DFT-LDA predicts that orthorhombic LaTe<sub>3</sub> (Cmcm, No. 63) (+2% uniaxial deformation along [010]) has a D(E) averaged from about 0.2 eV below to about 0.2 eV above E<sub>F</sub> of 0.234 states/eV per atom, an E<sub>strain</sub> of 1.664 meV/atom and a tension-positive uniaxial stress of 0.828 GPa.

DFT (r2SCAN) gives tetragonal BiPtMn (P4<sub>2</sub>/mmc, No. 131) a ΔE<sub>f</sub> of -0.26 eV/atom.

EAM (force field) predicts that cubic Al (Im-3m, No. 229) has a volume of 16.9 Å3/atom. Experiment gives Al (Fm-3m) a volume of 16.41 Å³/atom (diffraction).

DFT (r2SCAN) gives rhombohedral B<sub>2</sub>AsSb (R3m, No. 160) (in the B<sub>2</sub>PSb lattice) an average nearest-neighbor distance ⟨d<sub>NN</sub>⟩ of 2.072 Å and an As-site bond length averaged over the 4 nearest neighbours of 2.080 Å.

DFT-LDA predicts that cubic AlGe<sub>2</sub>TaO<sub>6</sub> (Fm-3m, No. 225) (under 7.5 GPa) has a calculated minimum vertical band gap of 1.966 eV.

MS2 gives rhombohedral Bi<sub>2</sub>Te<sub>3</sub> (R-3m, No. 166) (under biaxial strain of -0.75% in the (0001) plane) a m<sub>e</sub>* of 0.09 m0. Experiment gives unstrained Bi2Te3 (tetradymite, R-3m) an electron mass of 0.58 m_e (density-of-states).

WC gives K2NiF4-type TiSr<sub>2</sub>O<sub>4</sub> (under 6 GPa) a calculated E<sub>g</sub> of 2.01 eV. In experiments on TiSr2O4 (K2MgF4-type layered perovskite, I4/mmm) at ambient pressure, the band gap is 3.46 eV (powder, diffuse reflectance spectroscopy).

PBE+D3 predicts that ZnAuGaO4 (R3m) (remark: doubtful: it includes the strain energy of another functional's geometry) has a ΔE<sub>f</sub> of -0.99 eV/atom.